Computed values

monoclinic Ti$_{2}$ZrN$_{3}$ in No. 15; PET-OMat-S (machine-learned potential); volume per atom 10.5 Å³/atom
MoC in F-43m; SevenNet-l3i5 (machine-learned potential); volume per atom 13.0 Å³/atom
trigonal IrRu$_{3}$ in No. 164, -2% biaxial strain in the (11-20) plane; GGA-PBEsol; volume per atom 13.2 Å³/atom
orthorhombic mercury thiogallate in No. 40, -1.2% biaxial strain in the (001) plane; r²SCAN; volume per atom 22.8 Å³/atom; vs measured: unstrained HgGa2S4 (I-4): volume 22.21 Å³/atom (diffraction)
monoclinic Sn$_{2}$Cd$_{3}$Pt$_{3}$ in No. 6, -3% biaxial strain in the (001) plane; GGA-PBEsol; volume per atom 19.1 Å³/atom
copper, at 12 GPa; LAK; volume per atom 11.3 Å³/atom; vs measured: Cu (Fm-3m) at ambient pressure: volume 11.81 Å³/atom (diffraction)
Ge4SSeTe2 in C2/m; DFT-LDA; volume per atom 22.5 Å³/atom
monoclinic Zr$_{2}$Al$_{2}$O$_{7}$ in No. 12, at 4 GPa; PET-OMat-S+D3(BJ) (machine-learned potential); volume per atom 12.0 Å³/atom
γ-silicon nitride, +1.5% biaxial strain in the (001) plane; MACE-MPA-0 (machine-learned potential); volume per atom 8.7 Å³/atom; vs measured: unstrained Si3N4 (P63/m): volume 10.39 Å³/atom (200 K, diffraction)
cubic Si$_{7}$C in No. 215; PET-OMat-S (machine-learned potential); volume per atom 17.5 Å³/atom
pyrochlore lutetium titanate, -1% biaxial strain in the (001) plane; MACE-MPA-0 (machine-learned potential); volume per atom 11.3 Å³/atom
trigonal Ni$_{5}$Fe in No. 164; PET-OMat-S (machine-learned potential); volume per atom 10.9 Å³/atom
rhombohedral ordered ZnSe$_{0.5}$Te$_{0.5}$ in No. 160, -2% biaxial strain in the (0001) plane; Stillinger-Weber (force field); volume per atom 25.1 Å³/atom
orthorhombic In$_{2}$Sc$_{5}$N$_{7}$ in No. 71, Immm order with 43% unlike pairs; PET-MAD-S 1.6 (machine-learned potential); volume per atom 11.7 Å³/atom
ZrS2O6 in Pa-3; GGA-PBE; volume per atom 16.9 Å³/atom
orthorhombic CoFeSi in No. 62; GGA-PBE; volume per atom 11.0 Å³/atom
WSe3 in Cmcm; GGA-PBEsol; volume per atom 29.9 Å³/atom
zinc-blende GaN in F-43m, -2.4% biaxial strain in the (110) plane; PET-OMat-S (machine-learned potential); volume per atom 11.3 Å³/atom; vs measured: unstrained GaN (P63mc): volume 11.52 Å³/atom (diffraction)
monoclinic Ni$_{3}$Fe$_{2}$Mn in No. 10, -2.25% biaxial strain in the (001) plane; GGA-PBEsol; volume per atom 10.4 Å³/atom
monoclinic NiFeO$_{2}$ in No. 12; GGA-PBEsol; volume per atom 9.1 Å³/atom
cubic PtTiSi in No. 216, -2.4% biaxial strain in the (001) plane; PW91; volume per atom 16.8 Å³/atom
orthorhombic TiPN$_{3}$ in No. 38; vdW-DF-cx; volume per atom 12.9 Å³/atom
rhombohedral ordered Ge$_{0.125}$Si$_{0.875}$C in No. 160; GGA-PBE; volume per atom 10.7 Å³/atom
tetragonal TaSi$_{5}$Ge$_{6}$ in No. 115; GFN1-xTB (tight binding); volume per atom 22.8 Å³/atom